Simulation summary

monoclinic KO$_{3}$Cl(010) surface, 11.2 Å film
functional: HSE06@PBE
calculated E$_{g}$ (direct): 6.980 eV
lab value: bulk KO3Cl (P21/m): band gap = 8.0 eV (reflection and photoemission yield spectra)

LaLuO3 (Pnma), (001) surface, 11.6 Å film
functional: GGA-PBEsol
calculated E$_{g}$ (direct): 3.106 eV
lab value: LaLuO3 (Pnma): optical gap = 5.6 eV (at an unstated temperature, on a single crystal)

monoclinic Ge$_{2}$NPO (Cc, #9)
functional: HSE06@PBE
calculated E$_{g}$ (direct): 3.320 eV

trigonal Al$_{2}$GaP$_{2}$As(11$\bar{2}$0) surface (P3m1, #156), 7.9 Å film
functional: GGA-PBE
calculated E$_{g}$ (direct): 1.482 eV

orthorhombic Ta$_{2}$O$_{5}$ (tantala) (Cmmm, #65)
functional: GGA-PBEsol
calculated E$_{g}$ (direct): 2.716 eV
lab value: Ta2O5 (Amm2): band gap = 4.0 eV (powder, diffuse reflectance)

BAlP2 (R3m), (11-20) surface, 7.0 Å film
functional: PBE+D3
calculated E$_{g}$ (direct): 1.029 eV

arsenopyrite (iron sulfarsenide), (001) surface plane, 5.3 Å film
functional: LAK
remark: doubtful: the gap is so narrow that the bands may be crossed or inverted
calculated E$_{g}$ (direct): 0.201 eV
lab value: bulk FeAsS (P21/c): band gap = 0.78 eV

rhombohedral ordered Hg$_{0.5}$Zn$_{0.5}$Te(11$\bar{2}$0) surface (R3m, #160), 4.4 Å film
functional: HSE
calculated E$_{g}$ (direct): 2.493 eV

rhombohedral ordered CdSe$_{0.2}$Te$_{0.8}$ (R3m, #160)
functional: LDA
calculated E$_{g}$ (direct): 0.258 eV
lab value: CdSe0.2Te0.8 (alloy, F-43m): band gap = 1.43 eV (photoluminescence)

orthorhombic perovskite scandium aluminate(001) surface, 9.9 Å film
functional: r²SCAN
calculated E$_{g}$ (direct): 4.051 eV

orthorhombic Si$_{3}$Ge$_{2}$Sn (Imm2, #44)
functional: GGA-PBE
calculated E$_{g}$ (direct): 0.291 eV

orthorhombic Pb$_{3}$Se$_{2}$Te(100) surface (Immm, #71), 4.5 Å film
functional: GGA-PBE
calculated E$_{g}$ (direct): 1.199 eV